{"compound": "Cu5Ca", "space_group": "P6/mmm", "system": "under biaxial strain of +0.5% in the (0001) plane", "method": "r²SCAN", "average DOS within approximately ±0.2 eV of the Fermi level [states/eV per atom]": 0.399, "mean biaxial stress (tension positive) [GPa]": 0.558}
{"compound": "MnCaN2", "space_group": "P63/mmc", "system": "+1.5% biaxial strain in (11-20), no Poisson relaxation", "method": "PBE", "remark": "doubtful", "average DOS within approximately ±0.2 eV of the Fermi level [states/eV per atom]": 0.100, "spin polarization near the Fermi level [%]": 27.90}
{"compound": "yttrium diboride (YB2)", "space_group": "P6/mmm", "system": "at the lattice parameters of ScB2", "method": "r²SCAN", "average DOS within approximately ±0.2 eV of the Fermi level [states/eV per atom]": 0.326, "mean Fermi velocity ⟨v_F⟩ [10⁵ m/s]": 5.688, "shear modulus (VRH average) [GPa]": 224.0, "polycrystalline Young's modulus (Hill) [GPa]": 538.1, "elastic tensor component C11 [GPa]": 535.6, "elastic tensor component C12 [GPa]": 124.2}
{"compound": "Pd2SrAs2", "space_group": "P4/nmm", "method": "SCAN", "average DOS within approximately ±0.2 eV of the Fermi level [states/eV per atom]": 0.474}
{"compound": "AlVO3", "space_group": "R32", "system": "under biaxial strain of +1% in the (0001) plane", "method": "AM05", "remark": "doubtful: the average over energy may be far from the value at the Fermi level itself, and can even change the other way", "average DOS within approximately ±0.2 eV of the Fermi level [states/eV per atom]": 0.484}
{"compound": "ordered Sn0.75Ge0.25", "space_group": "C2/m", "method": "PBEsol", "average DOS within approximately ±0.2 eV of the Fermi level [states/eV per atom]": 0.447}
{"compound": "AlRuBi2O6", "space_group": "R-3", "method": "LAK", "average DOS within approximately ±0.2 eV of the Fermi level [states/eV per atom]": 0.408, "spin polarization near the Fermi level [%]": -99.99, "largest on-site spin moment [Bohr magnetons]": 0.760}
{"compound": "Co3Ge2", "space_group": "P-6m2", "system": "uniaxial [0001] strain of -1.5%", "method": "LDA", "average DOS within approximately ±0.2 eV of the Fermi level [states/eV per atom]": 1.007, "spin polarization near the Fermi level [%]": -31.01, "largest on-site spin moment [Bohr magnetons]": 0.656}
{"compound": "Nb3HfC2N2", "space_group": "P-6m2", "method": "LDA", "average DOS within approximately ±0.2 eV of the Fermi level [states/eV per atom]": 0.351}
{"compound": "Rh2YSi2", "space_group": "I4/mmm", "method": "r²SCAN", "average DOS within approximately ±0.2 eV of the Fermi level [states/eV per atom]": 0.411}
{"compound": "hexagonal close-packed yttrium", "method": "PBE", "average DOS within approximately ±0.2 eV of the Fermi level [states/eV per atom]": 1.986, "mean Fermi velocity ⟨v_F⟩ [10⁵ m/s]": 2.572}
{"compound": "ordered BaHg0.5Cd0.5O2", "space_group": "P4/mmm", "method": "PBEsol", "average DOS within approximately ±0.2 eV of the Fermi level [states/eV per atom]": 0.154}
{"compound": "MoAs", "space_group": "I41md", "method": "r2SCAN+rVV10", "average DOS within approximately ±0.2 eV of the Fermi level [states/eV per atom]": 0.654, "mean Fermi velocity ⟨v_F⟩ [10⁵ m/s]": 3.663}
{"compound": "CdZnSSe", "space_group": "Amm2", "system": "on the lattice of PbZnSSe", "method": "LDA", "average DOS within approximately ±0.2 eV of the Fermi level [states/eV per atom]": 0.234, "mean Fermi velocity ⟨v_F⟩ [10⁵ m/s]": 4.532}
{"compound": "ZrHfCN", "space_group": "R3m", "method": "PBE", "average DOS within approximately ±0.2 eV of the Fermi level [states/eV per atom]": 0.242, "mean Fermi velocity ⟨v_F⟩ [10⁵ m/s]": 8.379}
{"compound": "Bi2PbZn", "space_group": "P4/mmm", "method": "LDA", "average DOS within approximately ±0.2 eV of the Fermi level [states/eV per atom]": 0.489, "mean Fermi velocity ⟨v_F⟩ [10⁵ m/s]": 10.36}
{"compound": "divanadium hydride (V2H)", "space_group": "C2/m", "method": "r²SCAN", "average DOS within approximately ±0.2 eV of the Fermi level [states/eV per atom]": 0.703, "mean Fermi velocity ⟨v_F⟩ [10⁵ m/s]": 3.487}
{"compound": "gamma′-Co3Nb", "system": "P = 7.5 GPa", "method": "r²SCAN", "average DOS within approximately ±0.2 eV of the Fermi level [states/eV per atom]": 0.750, "mean Fermi velocity ⟨v_F⟩ [10⁵ m/s]": 3.039}
{"compound": "TiLaO2Se", "space_group": "P4/mmm", "method": "LDA", "average DOS within approximately ±0.2 eV of the Fermi level [states/eV per atom]": 0.398}
{"compound": "YAuO2", "space_group": "P4mm", "system": "at the lattice parameters of AuInO2", "method": "rev-vdW-DF2", "average DOS within approximately ±0.2 eV of the Fermi level [states/eV per atom]": 0.408, "mean Fermi velocity ⟨v_F⟩ [10⁵ m/s]": 2.249}
{"compound": "Fe2OTe", "system": "sheet", "method": "PBEsol", "remark": "doubtful: the cells may differ in a second way, such as a distortion that only some of them made, so their differences needn't come from the stated change", "average DOS within approximately ±0.2 eV of the Fermi level [states/eV per atom]": 0.642, "spin polarization near the Fermi level [%]": -44.54, "largest on-site spin moment [Bohr magnetons]": 2.725}
{"compound": "Mn2BaSb2", "space_group": "I4/mmm", "system": "+2.4% axial strain along [110] at fixed cross-section", "method": "PBEsol", "remark": "not the ground state", "average DOS within approximately ±0.2 eV of the Fermi level [states/eV per atom]": 0.877, "spin polarization near the Fermi level [%]": -42.51, "largest on-site spin moment [Bohr magnetons]": 3.432, "E_strained − E_unstrained [meV per atom]": 3.195, "longitudinal stress in uniaxial tension (+) or compression (−) [GPa]": 1.715, "experimental value": "unstrained Mn2BaSb2 (tetragonal ThCr2Si2-type, I4/mmm): ordered moment 3.83 μB (single crystal, for Mn, 6 K, single-crystal neutron diffraction)"}
{"compound": "Fe4Mn", "space_group": "I4/mmm", "system": "under biaxial strain of +2% in the (001) plane", "method": "SCAN", "average DOS within approximately ±0.2 eV of the Fermi level [states/eV per atom]": 0.747, "spin polarization near the Fermi level [%]": -53.89, "largest on-site spin moment [Bohr magnetons]": 3.117}
{"compound": "Sn2Al2FeMn", "space_group": "P-4m2", "method": "r2SCAN+rVV10", "average DOS within approximately ±0.2 eV of the Fermi level [states/eV per atom]": 0.469, "spin polarization near the Fermi level [%]": -29.16, "largest on-site spin moment [Bohr magnetons]": 3.016}